Relaxed structures from a DFT study of Co on Ba's site in BaTiO3 (R3m)

They can include metastable forms and reference structures, such as a clean host or a free molecule. Learned potentials proposed many of the starting structures, and made any amorphous part.

A periodic cell (Ba11CoO36Ti12, charge +1, net moment 2 μB), relaxed in HSE06:
60
Lattice="-5.6797 6.5584 -4.6628 2.8399 8.198 4.6628 5.6797 6.5584 -4.6628" pbc="T T T"
Ba 0.024 9.877 -6.977
O 2.789 9.894 -6.989
O -2.886 9.767 -6.884
O 1.485 17.301 -6.865
O 1.367 12.335 -6.81
Ti -0.037 13.135 -6.056
Ti -2.728 8.259 -5.834
Ba 2.852 11.478 -4.663
O 2.782 6.544 -4.607
O -3.105 6.55 -4.612
O -1.465 8.962 -4.559
O 4.224 9.08 -4.613
Ba -2.842 11.462 -4.65
Ba 0.023 16.386 -4.644
O 2.885 16.457 -4.551
O 1.351 9.036 -4.538
O -0.033 11.386 -4.541
O -1.453 13.954 -4.524
O 1.504 14.022 -4.538
O 4.235 13.989 -4.547
Ti 5.647 9.757 -3.661
Ti 0.078 9.842 -3.553
Ti 2.903 14.741 -3.581
Ti -2.743 4.835 -3.426
Ba 0.187 13.025 -2.465
Ba 2.844 8.196 -2.359
O -1.458 5.769 -2.295
Ba -2.892 8.174 -2.344
Ba 5.723 13.094 -2.327
O 4.213 5.743 -2.225
O 1.343 5.768 -2.216
O -0.019 8.146 -2.197
O 5.644 8.219 -2.222
O 1.441 10.649 -2.238
O -1.462 10.716 -2.196
O 4.216 10.679 -2.205
O 2.867 13.086 -2.24
O 1.35 15.597 -2.197
O 4.275 15.62 -2.215
O -1.519 15.467 -2.052
O -2.795 13.255 -2.038
Ti 0.04 6.546 -1.245
Ti -2.827 11.369 -1.188
Ti 2.944 11.485 -1.233
Ti 5.743 16.252 -1.211
Co -1.808 14.173 -0.769
Ba 0.039 9.825 -0.002
Ba 2.858 14.743 -0.002
O 1.375 2.568 0.112
O -0.052 4.904 0.091
O 1.462 7.36 0.126
O 2.871 9.8 0.14
O 4.243 12.307 0.09
O 6.989 12.276 0.13
O 1.326 12.354 0.095
O -1.523 12.55 0.064
Ti 5.755 13.136 1.044
Ti 2.863 8.188 1.062
O 1.314 9.079 2.371
Ba 2.88 11.429 2.357

A periodic cell (Ba11CoO36Ti12, charge +3, net moment 4 μB), relaxed in DD-RSH-CAM with forces of up to 0.14 eV/Å left:
60
Lattice="-5.6797 6.5584 -4.6628 2.8399 8.198 4.6628 5.6797 6.5584 -4.6628" pbc="T T T"
Ba 0.063 9.865 -6.965
O -2.905 9.781 -6.873
O -0.033 14.757 -6.909
O 1.36 12.345 -6.843
O 1.508 17.296 -6.838
Ti -0.046 13.118 -6.09
Ti -2.643 8.284 -5.851
Ba 0.045 6.556 -4.652
Ba 2.809 11.507 -4.672
O 2.787 6.516 -4.618
O -3.175 6.624 -4.641
O -1.488 8.96 -4.587
O 4.17 9.071 -4.574
O -0.028 11.392 -4.565
Ba -2.812 11.49 -4.63
Ba 0.03 16.374 -4.641
O 2.926 16.454 -4.556
O 1.337 9.039 -4.542
O 1.548 14.042 -4.534
O 4.258 13.956 -4.545
Ti 2.935 14.736 -3.579
Ti 5.428 9.813 -3.533
Ti 0.126 9.886 -3.528
Ti -2.71 4.839 -3.382
Ba 0.218 13.025 -2.501
O -2.878 3.366 -2.363
Ba 0.019 3.241 -2.296
O 4.21 5.725 -2.255
O -1.465 5.775 -2.3
Ba -2.878 8.193 -2.315
Ba 2.809 8.177 -2.346
O 1.42 10.639 -2.271
Ba 5.739 13.086 -2.32
O 1.324 5.769 -2.199
O -0.022 8.142 -2.199
O 4.228 10.646 -2.237
O -1.459 10.731 -2.199
O 2.894 13.062 -2.235
O 1.375 15.596 -2.209
O 4.295 15.602 -2.215
O -1.535 15.447 -2.069
O -2.788 13.276 -2.02
Ti 0.039 6.603 -1.259
Ti -2.825 11.319 -1.167
Ti 2.95 11.544 -1.185
Ti 5.74 16.198 -1.178
Co -1.809 14.181 -0.801
Ba 0.049 9.839 0.01
O 4.22 12.271 0.045
O -1.512 12.603 0.037
O 1.339 2.51 0.098
O 0.003 4.767 0.127
O 1.443 7.353 0.12
O 4.202 7.398 0.138
O 2.856 9.798 0.125
O 6.987 12.27 0.15
O 1.333 12.379 0.068
Ti 2.829 8.209 1.017
Ti 5.788 13.128 1.073
O 1.323 9.074 2.395

A periodic cell (Ba11CoO36Ti12, charge +1, net moment 2 μB), relaxed in DD-RSH-CAM:
60
Lattice="-5.6797 6.5584 -4.6628 2.8399 8.198 4.6628 5.6797 6.5584 -4.6628" pbc="T T T"
Ba 0.022 9.875 -6.982
O 2.788 9.899 -6.987
O -2.886 9.76 -6.877
O 1.495 17.302 -6.854
O 1.354 12.342 -6.81
Ti -0.048 13.139 -6.064
Ti -2.73 8.256 -5.834
Ba -2.843 11.462 -4.65
Ba 2.854 11.475 -4.669
O -3.092 6.547 -4.605
O 2.778 6.545 -4.612
O -1.466 8.964 -4.564
O 4.225 9.08 -4.611
Ba 0.025 16.386 -4.644
O 2.887 16.454 -4.554
O 1.342 9.037 -4.53
O -0.033 11.376 -4.536
O -1.46 13.957 -4.522
O 1.515 14.028 -4.533
O 4.232 13.993 -4.542
Ti 5.643 9.758 -3.668
Ti 0.07 9.836 -3.553
Ti 2.908 14.748 -3.582
Ti -2.744 4.838 -3.428
Ba 0.191 13.023 -2.478
Ba 2.846 8.197 -2.358
O -1.462 5.767 -2.293
Ba -2.884 8.176 -2.349
Ba 5.73 13.089 -2.332
O 4.213 5.746 -2.234
O 1.336 5.771 -2.214
O -0.016 8.139 -2.195
O 5.644 8.216 -2.227
O -1.465 10.715 -2.187
O 1.44 10.651 -2.241
O 4.209 10.682 -2.202
O 2.866 13.081 -2.239
O 1.349 15.601 -2.189
O 4.284 15.619 -2.214
O -1.512 15.466 -2.053
O -2.788 13.248 -2.038
Ti 0.035 6.543 -1.249
Ti -2.822 11.372 -1.185
Ti 2.944 11.484 -1.236
Ti 5.742 16.261 -1.219
Co -1.802 14.17 -0.762
Ba 0.042 9.826 -0.002
Ba 2.856 14.744 -0.005
O 1.368 2.567 0.115
O -0.051 4.899 0.09
O 1.464 7.364 0.126
O 2.87 9.794 0.141
O 4.245 12.308 0.083
O 6.985 12.283 0.133
O 1.322 12.358 0.104
O -1.513 12.541 0.071
Ti 5.752 13.144 1.034
Ti 2.862 8.185 1.061
O 1.312 9.078 2.376
Ba 2.876 11.43 2.355

A periodic cell (Ba11CoO36Ti12, charge +1, net moment 4 μB), relaxed in DD-RSH-CAM:
60
Lattice="-5.6797 6.5584 -4.6628 2.8399 8.198 4.6628 5.6797 6.5584 -4.6628" pbc="T T T"
Ba 0.033 9.874 -6.981
O 2.8 9.895 -6.983
O -2.876 9.77 -6.88
O 1.494 17.292 -6.854
O 1.347 12.344 -6.818
Ti -0.053 13.139 -6.059
Ti -2.718 8.264 -5.839
Ba 2.845 11.48 -4.666
O 2.784 6.544 -4.609
O -3.071 6.555 -4.602
O -1.463 8.973 -4.565
O 4.223 9.074 -4.612
Ba -2.847 11.462 -4.648
Ba 0.025 16.387 -4.644
O 2.888 16.449 -4.552
O 1.341 9.04 -4.532
O -0.035 11.384 -4.534
O -1.457 13.954 -4.533
O 1.513 14.028 -4.527
O 4.233 13.988 -4.544
Ti 5.638 9.755 -3.666
Ti 0.071 9.847 -3.553
Ti 2.907 14.747 -3.585
Ti -2.734 4.829 -3.428
Ba 0.171 13.038 -2.454
Ba -2.886 8.171 -2.35
Ba 2.834 8.201 -2.359
O -1.457 5.764 -2.287
Ba 5.731 13.086 -2.337
O 4.212 5.749 -2.236
O 1.335 5.77 -2.215
O -0.02 8.138 -2.197
O 5.637 8.211 -2.228
O -1.462 10.706 -2.193
O 1.437 10.655 -2.238
O 4.209 10.679 -2.207
O 2.865 13.08 -2.234
O 1.358 15.607 -2.193
O 4.289 15.618 -2.216
O -2.797 13.232 -2.056
O -1.504 15.481 -2.079
Ti 0.033 6.545 -1.25
Ti -2.82 11.362 -1.192
Ti 2.943 11.489 -1.241
Ti 5.745 16.253 -1.212
Co -1.881 14.223 -0.706
Ba 0.042 9.826 -0.002
Ba 2.855 14.745 -0.004
O 1.36 2.552 0.113
O -0.05 4.889 0.092
O 1.464 7.364 0.122
O 2.867 9.791 0.134
O 4.252 12.306 0.082
O 6.995 12.293 0.133
O 1.334 12.352 0.106
O -1.503 12.523 0.074
Ti 5.753 13.141 1.038
Ti 2.864 8.186 1.051
Ba 2.889 11.427 2.349
O 1.322 9.072 2.387

A periodic cell (Ba11CoO36Ti12, charge +3, atomic moments summing to 1.8 μB), relaxed in HSE06 with forces of up to 0.15 eV/Å left:
60
Lattice="-5.6797 6.5584 -4.6628 2.8399 8.198 4.6628 5.6797 6.5584 -4.6628" pbc="T T T"
Ba 0.034 9.813 -6.925
O 2.899 9.83 -6.924
O -1.43 12.285 -6.923
O 1.399 12.288 -6.855
O 0.012 14.755 -6.855
Ti 0.019 13.127 -6.022
Ti 2.749 8.133 -5.672
Ba 0.054 16.389 -4.658
Ba 0.001 6.549 -4.625
O 2.792 6.522 -4.562
O -1.601 8.931 -4.587
O 1.409 8.954 -4.638
O -0.037 11.375 -4.575
Ba 2.815 11.48 -4.635
O 4.231 13.926 -4.552
O 1.469 13.952 -4.554
O 2.864 16.404 -4.597
O 4.143 9.091 -4.467
O 1.383 18.838 -4.541
Ti 3.046 4.981 -3.52
Ti 5.461 9.795 -3.515
Ti 2.857 14.597 -3.547
Ti 0.04 9.978 -3.395
Ba 0.009 3.356 -2.35
O -1.432 5.806 -2.271
Ba -2.881 8.171 -2.339
Ba 2.789 8.178 -2.308
O 1.375 10.636 -2.335
Ba 0.029 13.113 -2.317
O 2.859 13.117 -2.268
Ba 5.792 13.117 -2.266
O 2.817 3.306 -2.243
O 1.358 5.79 -2.204
O -0.024 8.171 -2.225
O -1.404 10.706 -2.245
O 4.251 10.67 -2.236
O -4.104 10.753 -2.205
O 1.412 15.586 -2.221
O 4.455 15.581 -2.232
O -2.638 13.516 -1.963
Ti -0.04 6.575 -1.301
Ti 0.152 16.502 -1.256
Ti 2.976 11.53 -1.119
Ti -2.797 11.334 -1.045
O 1.073 1.955 -0.165
O -0.695 14.844 -0.192
Ba 2.83 4.929 0.036
O 4.207 7.359 0.05
Ba 0.016 9.794 0.039
O 2.788 9.851 0.014
O 4.204 12.268 0.007
O 0.053 4.723 0.119
O 1.331 12.422 0.076
O 1.436 7.388 0.193
O -1.375 12.191 0.171
Ti 2.885 8.205 0.96
Ti -0.073 12.885 1.232
O 4.267 9.094 2.223
O 1.789 9.076 2.753
Co 3.295 8.532 3.605

A periodic cell (Ba11CoO36Ti12, charge +2, atomic moments summing to 2.9 μB), relaxed in HSE06 with forces of up to 0.11 eV/Å left:
60
Lattice="-5.6797 6.5584 -4.6628 2.8399 8.198 4.6628 5.6797 6.5584 -4.6628" pbc="T T T"
Ba 0.029 9.856 -6.95
O 2.79 9.885 -6.996
O -2.887 9.783 -6.901
O -1.453 12.29 -6.904
O -0.016 14.764 -6.891
O 1.463 17.287 -6.877
O 1.389 12.324 -6.835
Ti 0.003 13.128 -6.043
Ti -2.709 8.313 -5.809
Ba 0.026 6.554 -4.655
O -3.181 6.548 -4.631
O 2.799 6.534 -4.617
O -1.474 8.954 -4.576
O 1.367 9.026 -4.552
O 4.24 9.066 -4.623
O -0.026 11.385 -4.563
Ba -2.822 11.474 -4.63
Ba 2.868 11.47 -4.64
O 1.5 14.01 -4.561
O 4.232 13.987 -4.555
Ba 0.019 16.369 -4.629
O 2.875 16.462 -4.56
Ti 5.665 9.751 -3.663
Ti 2.906 14.699 -3.55
Ti 0.134 9.858 -3.516
Ti -2.724 4.837 -3.37
Ba 0.192 13.014 -2.476
Ba 2.874 8.193 -2.362
Ba 0.033 3.254 -2.291
O -1.461 5.761 -2.313
Ba -2.865 8.184 -2.323
O 1.415 10.625 -2.267
O 2.869 13.1 -2.261
Ba 5.712 13.09 -2.32
O 1.355 5.768 -2.228
O -0.02 8.145 -2.209
O -1.479 10.742 -2.189
O 4.211 10.677 -2.209
O 1.319 15.584 -2.193
O 4.275 15.609 -2.223
O -2.808 13.297 -2
O -1.572 15.448 -2.012
Ti 0.069 6.552 -1.231
Ti -2.866 11.322 -1.16
Ti 2.984 11.502 -1.188
Ti 5.753 16.244 -1.202
Co -1.799 14.161 -0.797
Ba 0.019 9.833 0
O -1.57 12.603 0.045
O 1.395 2.561 0.097
O -0.043 4.906 0.078
O 1.442 7.364 0.108
O 2.852 9.82 0.125
O 4.217 12.296 0.062
O 6.993 12.268 0.12
O 1.293 12.37 0.073
O 4.203 7.411 0.162
Ti 2.818 8.214 1.039
Ti 5.805 13.158 1.077
O 1.322 9.072 2.354

A periodic cell (Ba11CoO36Ti12, charge +1, atomic moments summing to 3.8 μB), relaxed in HSE06 with forces of up to 0.19 eV/Å left:
60
Lattice="-5.6797 6.5584 -4.6628 2.8399 8.198 4.6628 5.6797 6.5584 -4.6628" pbc="T T T"
Ba 0.027 9.865 -6.978
O 2.797 9.88 -6.982
O -2.876 9.783 -6.895
O -1.452 12.299 -6.891
O -0.024 14.773 -6.892
O 1.467 17.283 -6.877
O 1.372 12.33 -6.84
Ti -0.017 13.129 -6.034
Ti -2.726 8.269 -5.834
Ba 0.013 6.543 -4.652
Ba 2.861 11.47 -4.66
O 2.793 6.548 -4.606
O -3.073 6.551 -4.608
O -1.457 8.972 -4.574
O 4.235 9.066 -4.607
O -0.025 11.401 -4.551
Ba -2.831 11.468 -4.636
O 1.487 14.004 -4.55
O 4.228 13.983 -4.555
Ba 0.018 16.382 -4.636
O 2.867 16.45 -4.562
O 1.358 9.039 -4.546
Ti 5.658 9.749 -3.649
Ti 2.893 14.72 -3.567
Ti 0.084 9.847 -3.542
Ti -2.739 4.831 -3.421
Ba 2.858 8.187 -2.353
Ba 0.132 13.046 -2.425
Ba 0.03 3.243 -2.297
O -1.454 5.763 -2.297
Ba -2.868 8.177 -2.335
O 2.857 13.099 -2.252
Ba 5.72 13.092 -2.319
O 1.357 5.767 -2.221
O -0.014 8.152 -2.209
O 1.437 10.65 -2.247
O -1.467 10.712 -2.205
O 4.21 10.681 -2.21
O 1.352 15.596 -2.206
O 4.281 15.612 -2.222
O -2.81 13.241 -2.063
O -1.513 15.49 -2.078
Ti 0.048 6.538 -1.236
Ti -2.839 11.359 -1.185
Ti 2.939 11.484 -1.219
Ti 5.746 16.262 -1.207
Co -1.911 14.236 -0.691
Ba 0.02 9.832 0.003
O 1.381 2.544 0.104
O -0.035 4.909 0.085
O 1.448 7.368 0.111
O 4.215 7.405 0.135
O 2.856 9.813 0.122
O 1.334 12.347 0.086
O 4.249 12.308 0.083
O 7.009 12.29 0.12
O -1.511 12.517 0.065
Ti 2.851 8.195 1.063
Ti 5.765 13.143 1.055
O 1.333 9.066 2.379

A periodic cell (Ba11CoO36Ti12, atomic moments summing to 2.9 μB), relaxed in HSE06 with forces of up to 0.19 eV/Å left:
60
Lattice="-5.6797 6.5584 -4.6628 2.8399 8.198 4.6628 5.6797 6.5584 -4.6628" pbc="T T T"
Ba 0.025 9.852 -6.984
O 2.812 9.874 -6.958
O -2.866 9.791 -6.896
O -1.453 12.302 -6.892
O 1.367 12.334 -6.858
O -0.024 14.771 -6.883
O 1.469 17.27 -6.868
Ti -0.012 13.13 -6.021
Ba 2.863 11.472 -4.666
O -2.971 6.552 -4.592
Ba -0.003 6.55 -4.649
O 2.788 6.553 -4.593
O -1.45 8.993 -4.58
O 4.234 9.064 -4.591
O -0.02 11.42 -4.557
Ba -2.838 11.463 -4.643
O 1.472 13.989 -4.557
O 4.224 13.976 -4.553
Ba 0.014 16.392 -4.633
O 2.855 16.425 -4.557
O 1.36 9.045 -4.548
Ti 5.66 9.754 -3.639
Ti 0.071 9.855 -3.552
Ti 2.878 14.737 -3.58
Ba -2.853 8.179 -2.351
Ba 0.093 13.071 -2.384
Ba 0.026 3.245 -2.307
O -1.437 5.76 -2.268
Ba 2.847 8.195 -2.336
O 1.421 10.653 -2.254
Ba 5.722 13.098 -2.323
O 1.362 5.766 -2.22
O -0.013 8.156 -2.211
O -1.465 10.7 -2.214
O 4.207 10.679 -2.212
O 2.845 13.095 -2.246
O 1.366 15.598 -2.22
O 4.287 15.607 -2.22
O -2.821 13.188 -2.127
O -1.472 15.524 -2.147
Ti 0.033 6.54 -1.243
Ti -2.82 11.413 -1.211
Ti 2.933 11.486 -1.212
Ti 5.744 16.286 -1.211
Ti 0.083 16.416 -1.187
Co -2.01 14.296 -0.604
Ba 0.019 9.833 0.008
O 1.371 2.519 0.103
O -0.025 4.896 0.099
O 1.444 7.375 0.111
O 4.218 7.402 0.119
O 2.845 9.812 0.114
O 1.354 12.335 0.092
O 4.249 12.305 0.075
O 7.023 12.31 0.116
O -1.462 12.433 0.085
Ti 2.877 8.181 1.094
Ti 5.77 13.146 1.07
Ti 0.062 13.041 1.178
O 1.348 9.059 2.405

A periodic cell (Ba11CoO36Ti12, charge -1, atomic moments summing to 1.9 μB), relaxed in HSE06 with forces of up to 0.17 eV/Å left:
60
Lattice="-5.6797 6.5584 -4.6628 2.8399 8.198 4.6628 5.6797 6.5584 -4.6628" pbc="T T T"
Ba 0.003 9.855 -6.997
O -2.826 9.789 -6.862
O 2.828 9.789 -6.861
O -1.409 12.299 -6.866
O 1.411 12.304 -6.862
O 0.002 14.755 -6.87
O 1.475 17.227 -6.862
Ti -0.006 13.12 -6.012
Ba 2.849 11.477 -4.655
O -2.828 6.529 -4.559
Ba 0 6.543 -4.647
O 2.828 6.524 -4.553
O -4.275 9.049 -4.563
O 4.283 9.046 -4.557
Ba -2.843 11.474 -4.648
O -1.44 13.953 -4.564
O 1.389 18.856 -4.566
O -1.39 9.024 -4.535
O 1.393 9.027 -4.533
O 0.001 11.426 -4.545
O 1.463 13.968 -4.544
O 4.227 13.965 -4.53
O 2.846 16.377 -4.538
Ti -0.004 9.844 -3.574
Ti 5.683 9.754 -3.621
Ti 2.834 14.745 -3.578
Ba -0.002 3.298 -2.334
Ba -2.851 8.181 -2.334
Ba 2.853 8.188 -2.337
Ba 0.003 13.11 -2.337
Ba 5.678 13.097 -2.328
O -1.384 5.767 -2.199
O 1.39 5.764 -2.206
O 0.001 8.169 -2.204
O -1.447 10.669 -2.21
O 1.448 10.68 -2.212
O 4.213 10.683 -2.202
O -2.833 13.078 -2.203
O 2.836 13.093 -2.213
O -1.387 15.594 -2.205
O 1.39 15.596 -2.208
O 4.293 15.597 -2.197
Ti 0.007 6.546 -1.252
Ti -2.847 11.459 -1.22
Ti 2.844 11.471 -1.237
Ti 0.006 16.401 -1.228
Ti 5.672 16.402 -1.23
Ba 0.006 9.838 0.021
Ba 5.676 9.841 0.015
O 0.004 4.875 0.126
O 1.442 7.389 0.117
O 2.836 9.827 0.108
O -1.383 12.298 0.102
O 1.376 12.326 0.126
O 4.304 12.321 0.124
Ti -0.068 13.153 1.042
Ti 5.747 13.154 1.042
Ti 2.845 8.191 1.061
O 1.391 9.036 2.464
Co 2.841 8.197 3.625

A periodic cell (Ba11CoO36Ti12, charge +3), relaxed in HSE06 with forces of up to 0.12 eV/Å left:
60
Lattice="-5.6797 6.5584 -4.6628 2.8399 8.198 4.6628 5.6797 6.5584 -4.6628" pbc="T T T"
O 2.796 9.878 -6.998
O -2.88 9.785 -6.906
Ba 0.027 9.84 -6.936
O -1.432 12.286 -6.899
O 1.408 12.313 -6.859
O -0.009 14.753 -6.896
O 1.462 17.279 -6.891
Ti -0.002 13.115 -6.061
Ti -2.706 8.349 -5.791
O -3.26 6.547 -4.644
O 2.816 6.528 -4.63
O -1.458 8.967 -4.561
O 4.255 9.053 -4.633
O -0.011 11.379 -4.559
Ba -2.817 11.485 -4.633
Ba 2.872 11.459 -4.643
O 1.512 14.005 -4.557
O 4.238 13.982 -4.557
Ba 0.014 16.357 -4.635
O 2.872 16.459 -4.556
O 1.375 9.025 -4.545
Ti 5.667 9.745 -3.676
Ti 0.134 9.847 -3.528
Ti 2.912 14.676 -3.55
Ti -2.72 4.841 -3.329
Ba 0.187 13.016 -2.476
Ba 2.884 8.173 -2.38
Ba 0.032 3.281 -2.301
O -1.454 5.767 -2.309
Ba -2.859 8.194 -2.297
O 2.88 13.094 -2.264
Ba 5.691 13.073 -2.335
O 1.362 5.774 -2.231
O -0.016 8.156 -2.208
O 1.446 10.637 -2.248
O 4.218 10.669 -2.217
O -1.477 10.781 -2.168
O 1.289 15.571 -2.166
O 4.287 15.607 -2.222
O -2.796 13.336 -1.956
O -1.588 15.416 -1.964
Ti 0.079 6.565 -1.239
Ti 2.961 11.471 -1.228
Ti 5.76 16.224 -1.206
Ti -2.898 11.302 -1.145
Co -1.867 14.197 -0.758
Ba 0.013 9.842 -0.001
O -1.593 12.671 0.022
Ba 2.872 14.742 0.002
O 1.416 2.543 0.084
O -0.029 4.888 0.074
O 1.436 7.365 0.102
O 2.856 9.838 0.122
O 4.25 12.306 0.076
O 7.017 12.261 0.107
O 1.26 12.405 0.064
O 4.195 7.417 0.188
Ti 2.787 8.233 1.018
Ti 5.776 13.129 1.041
O 1.342 9.06 2.343

A periodic cell (Ba11CoO36Ti12, charge +3, atomic moments summing to 3.7 μB), relaxed in HSE06 with forces of up to 0.14 eV/Å left:
60
Lattice="-5.6797 6.5584 -4.6628 2.8399 8.198 4.6628 5.6797 6.5584 -4.6628" pbc="T T T"
Ba 0.029 9.821 -6.921
O 2.9 9.807 -6.929
O -2.84 9.879 -6.906
O -1.434 12.292 -6.925
O 0.01 14.748 -6.854
O 1.394 12.281 -6.844
Ti 0.02 13.119 -6.012
Ti -2.688 8.328 -5.916
Ti 2.714 8.14 -5.669
Ba 0.051 16.386 -4.662
Ba -0.01 6.546 -4.619
O 2.784 6.523 -4.567
O -1.58 8.94 -4.589
O 1.417 8.955 -4.639
O -0.042 11.386 -4.571
Ba 2.824 11.481 -4.637
O 2.865 16.407 -4.595
O 4.156 9.064 -4.489
O 4.23 13.933 -4.549
O 1.47 13.956 -4.548
O 1.386 18.846 -4.547
Ti 5.49 9.76 -3.554
Ti 3.048 4.985 -3.521
Ti 2.856 14.605 -3.537
Ti 0.014 9.988 -3.388
Ba 0.019 3.356 -2.35
O -1.443 5.8 -2.27
Ba -2.882 8.168 -2.342
Ba 2.792 8.176 -2.304
O 1.366 10.629 -2.34
Ba 0.036 13.121 -2.318
O 2.855 13.105 -2.268
Ba 5.789 13.111 -2.291
O 1.35 5.784 -2.206
O -0.031 8.171 -2.229
O -1.403 10.712 -2.241
O 4.242 10.655 -2.241
O -4.098 10.757 -2.202
O 1.426 15.589 -2.214
O 4.435 15.575 -2.237
O -2.689 13.502 -1.974
Ti -0.038 6.581 -1.304
Ti 2.994 11.523 -1.141
Ti -2.807 11.331 -1.031
O 1.158 2.039 -0.119
O -0.685 14.849 -0.136
Ba 2.817 4.924 0.033
Ba 0.013 9.795 0.033
O 2.773 9.846 0.027
O 4.21 12.262 -0.002
O 0.038 4.722 0.12
O 4.203 7.352 0.061
O 1.318 12.429 0.083
O 1.433 7.389 0.167
O -1.379 12.209 0.167
Ti 2.875 8.211 0.955
Ti -0.063 12.883 1.242
O 4.327 9.124 2.198
O 1.765 9.006 2.728
Co 3.291 8.517 3.634

A periodic cell (Ba11CoO36Ti12, atomic moments summing to 1 μB), relaxed in HSE06 with forces of up to 0.14 eV/Å left:
60
Lattice="-5.6797 6.5584 -4.6628 2.8399 8.198 4.6628 5.6797 6.5584 -4.6628" pbc="T T T"
Ba -0.002 9.86 -6.984
O -2.868 9.778 -6.871
O 2.805 9.868 -6.935
O -1.451 12.309 -6.882
O -0.021 14.778 -6.888
O 1.486 17.292 -6.866
O 1.381 12.329 -6.822
Ti -0.028 13.127 -6.034
Ba 2.832 11.473 -4.651
O -3.012 6.529 -4.583
O 2.784 6.55 -4.602
O 4.238 9.077 -4.599
O -0.035 11.401 -4.558
O 1.49 14.007 -4.556
O 4.237 13.983 -4.552
Ba 0.012 16.396 -4.645
O 2.862 16.423 -4.556
O -1.433 8.996 -4.541
O 1.355 9.035 -4.54
O -1.443 13.97 -4.529
Ti 0.009 9.801 -3.588
Ti 5.653 9.751 -3.641
Ti 2.888 14.746 -3.583
Ba 0.163 13.028 -2.46
O -1.429 5.771 -2.253
Ba -2.88 8.174 -2.346
Ba 2.836 8.188 -2.347
Ba 5.724 13.105 -2.326
O 1.36 5.774 -2.219
O -0.015 8.167 -2.208
O -1.455 10.714 -2.195
O 1.473 10.669 -2.211
O 4.235 10.678 -2.212
O 2.867 13.095 -2.232
O 1.345 15.598 -2.204
O 4.273 15.616 -2.224
O -2.779 13.216 -2.087
O -1.499 15.562 -2.09
Ti 0.004 6.524 -1.255
Ti -2.829 11.416 -1.196
Ti 2.914 11.458 -1.245
Ti 5.732 16.302 -1.236
Ti 0.015 16.416 -1.217
Co -1.786 14.159 -0.754
Ba 2.825 4.92 0.014
Ba 0.027 9.825 -0.006
Ba 2.829 14.738 -0.004
O 1.395 2.557 0.12
O -0.037 4.907 0.09
O 1.475 7.382 0.137
O 2.868 9.819 0.126
O 1.328 12.344 0.114
O 4.265 12.323 0.104
O 7.009 12.282 0.118
O -1.498 12.439 0.14
Ti 5.742 13.154 1.031
Ti 2.864 8.193 1.083
Ti 0.015 13.036 1.178
Ba 2.865 11.448 2.347
O 1.325 9.078 2.374

A periodic cell (Ba11CoO36Ti12, charge +3, atomic moments summing to 2 μB), relaxed in DD-RSH-CAM with forces of up to 0.14 eV/Å left:
60
Lattice="-5.6797 6.5584 -4.6628 2.8399 8.198 4.6628 5.6797 6.5584 -4.6628" pbc="T T T"
Ba 0.017 9.836 -6.938
O 2.869 9.795 -6.94
O -1.437 12.305 -6.926
O 1.378 12.302 -6.865
O -0.014 14.738 -6.892
Ti -0.001 13.139 -6.019
Ti -2.713 8.431 -5.837
Ti 2.698 8.151 -5.686
O -3.226 6.549 -4.652
Ba 0.035 16.391 -4.683
Ba -0.037 6.534 -4.643
O 2.808 6.531 -4.587
O -1.531 9.016 -4.579
O 1.401 8.955 -4.645
O 4.2 9.038 -4.562
O -0.023 11.38 -4.552
Ba 2.84 11.462 -4.65
O 1.478 13.962 -4.56
O 2.861 16.401 -4.561
O 4.222 13.94 -4.55
Ti 5.595 9.721 -3.662
Ti 2.864 14.598 -3.553
Ti 3.018 4.993 -3.548
Ti 0.026 9.966 -3.408
Ba -0.006 3.358 -2.367
O -1.35 15.633 -2.372
Ba -2.864 8.186 -2.303
Ba 2.822 8.193 -2.326
O 1.371 10.62 -2.329
Ba 0.052 13.08 -2.344
O 2.825 13.127 -2.278
Ba 5.746 13.078 -2.312
O 2.829 3.356 -2.228
O -1.432 5.788 -2.247
O 1.34 5.795 -2.238
O -0.046 8.168 -2.246
O -4.121 10.704 -2.181
O -1.421 10.726 -2.219
O 4.2 10.673 -2.248
O 1.273 15.608 -2.19
O 4.41 15.569 -2.224
O -2.759 13.355 -2.123
Ti -0.03 6.565 -1.313
Ti 2.994 11.496 -1.173
Ti -2.826 11.308 -1.041
Co -2.345 14.993 -0.712
O 1.256 2.217 -0.027
Ba 2.813 4.966 0.05
Ba 0.002 9.804 0.029
O 2.779 9.867 0.039
O 4.203 12.286 0.001
O 0.016 4.768 0.113
O 1.435 7.402 0.119
O 4.228 7.387 0.093
O -1.417 12.249 0.144
O 7.058 12.3 0.108
O 1.281 12.426 0.081
Ti 2.821 8.223 0.961
Ti -0.077 12.901 1.221
O 1.845 8.873 2.617
